Computed values

crystal, space group, functional, result, measured
wurtzite ZnO, P63mc, BLYP, volume 12.7 Å³/atom, "volume = 11.90 Å³/atom (293 K, diffraction)"
TiAl2Si, Cmcm, r2SCAN meta-GGA, formation energy -0.30 eV/atom, -
HfZr2, #139, r²SCAN+SOC, formation energy 0.06 eV/atom, -
ZrNb2Si2C5, #160, r²SCAN+SOC, formation energy -0.04 eV/atom, -
Zn2SnSiAs3P, P1, r²SCAN+SOC, volume 22.6 Å³/atom, -
KGaSiS4, I-4, HSE06 hybrid DFT, lowest optical phonon at the zone centre (negative if imaginary) 78.34 cm⁻¹, -
AlPdAu6, #139, DFT (PBEsol), bulk modulus 173 GPa, -
TiCu3Al2, P4/mmm, PET-OMat-S (machine-learned potential), lowest optical phonon at the zone centre (negative if imaginary) 113.4 cm⁻¹, -